Computed values

| Compound | Symmetry | System | experimental value | Functional | Remark | Result |
|---|---|---|---|---|---|---|
| MoCr7(10-10) surface | R-3m | ISPIN = 1 | - | r²SCAN | - | surface energy γ 3.56 J/m^2 |
| Hf2S | C2/m | - | - | r²SCAN | - | modulus of rigidity (G) 52 GPa; modulus of elasticity 134 GPa |
| VNi6Ge(112) surface | P4/mmm | - | - | r²SCAN | - | electron work function 4.99 eV |
| Hf6CN2(2-1-11) surface | P-31m | - | - | r²SCAN | - | surface energy γ 1.80 J/m^2 |
| Sr23CuHf4O32 | Cm | (110) surface | - | r²SCAN | may be polar | surface energy γ 0.65 J/m^2 |
| B2 RhGa | Pm-3m | (110) surface | - | r²SCAN | - | surface energy γ 1.29 J/m^2 |
| TaRuSb | F-43m | - | - | r²SCANh | - | calculated bandgap energy 1.36 eV |
| UZrC2 | R-3m | - | - | r²SCAN | - | calculated bandgap energy 0.00 eV |
| SrNdCuS3 | Pnma | - | band gap 1.94 eV (powder, diffuse reflectance) | DD-r²SCANH | 4f levels left out | calculated bandgap energy 2.45 eV |
| AgAsO3 | R-3 | - | AgAsO3 (Pca21): volume 13.57 Å³/atom (diffraction) | r²SCAN | - | cell volume per atom 11.9 Å³ per atom |
| YCr2Si2C | P4/mmm | - | - | r²SCAN | - | max. atomic moment 1.35 μB; magnetization 0.00 T; absolute spin polarisation at the Fermi level 0.00 %; energy gain of the FM state over the most stable alternative spin configuration -18 meV per magnetic atom |
| L12 ScAl3 | Pm-3m | (221) surface | - | r²SCAN | - | electron work function 4.04 eV |
| Ag2CuSbSe4 | I-42m | - | - | r²SCAN+rVV10 | - | modulus of rigidity (G) 14 GPa; modulus of elasticity 38 GPa |
| Zn2SiTe4 | I-42m | neutral Zn monovacancy (VZn), Zn-rich conditions | - | r²SCAN | - | formation energy 2.45 eV |
| CuPS | Pnma | - | - | r²SCAN | - | formation energy -0.30 eV per atom |
| ZrGe2O6 | C2/c | - | - | HSE06 | - | calculated min. direct gap 5.99 eV; bandgap calculated with spin–orbit coupling (SOC) 5.98 eV |